[PBE+U] tetragonal Ba1 Na2 O12 V4 (P4/mmm, no. 123): average volume per atom = 19.8 Å^3/atom
[GGA-PBE] Rb2GeS3 (C2/m): average volume per atom = 32.3 Å^3/atom [measured: volume = 30.40 Å³/atom (296 K, diffraction)]
[GGA-PBEsol] B2 WMo: average volume per atom = 15.5 Å^3/atom
[GGA-PBE] orthorhombic Mg1 Ni2 O4 (Fddd, no. 70), same cell size and shape as MgMn₂O₄: magnetic moment per atom = 0.00 μB/atom
[GW (G0W0 from PBEsol)] orthorhombic As1 Ga2 P1 (Pmn2₁, no. 31), biaxially strained by +2% in the (001) plane: calculated VBM–CBM gap = 1.54 eV [measured: unstrained As1 Ga2 P1 (alloy, F-43m): band gap = 2.0 eV (300 K)]
[GGA-PBE] tetragonal O8 Si1 Sn1 Zr2 (P-42m, no. 111), at p = 7.5 GPa (remark: doubtful): hole effective mass mh* harmonically averaged over directions = 2.231 m_0
[GGA-PBE] ZrNbC2 (Pmmn): N(E) within ~0.2 eV of EF = 0.324 states/eV per atom
[PBE+D3(BJ)] orthorhombic Bi1 Cu1 Se2 (Pmmn, no. 59), biaxially strained by +1.6% in the (010) plane (remark: doubtful): (010) out-of-plane strain = -1.833 %
[HSE06@PBE] rhombohedral Li7 S6 Ta1 (R3, no. 146): calculated Eg (direct) = 2.388 eV
[GGA-PBE] cubic B6 Ni21 Ti2 (Fm-3m, no. 225): cell length a = 10.47 Å
[GGA-PBEsol] HfZr2NbSi4 (Pmm2): calculated VBM–CBM gap = 0.00 eV
[PBE+D3(BJ)] tetragonal Cd1 O2 Sn1 (P4mm, no. 99) (remark: doubtful): average volume per atom = 16.7 Å^3/atom
[r²SCAN] monoclinic Ca2 Ni9 O13 (C2/m, no. 12): maximum local spin moment = 1.580 μB
[BLYP+D3(BJ)] KNaH2 (P4/mmm): average volume per atom = 17.0 Å^3/atom
[PBE+U] tetragonal Cr1 O10 Sr4 Ti2 (I4/mmm, no. 139): ΔHf = -3.23 eV per atom
[r²SCAN] rhombohedral Li1 S2 Sc1 (R-3m, no. 166), biaxially strained by -3% in the (0001) plane: average volume per atom = 17.1 Å^3/atom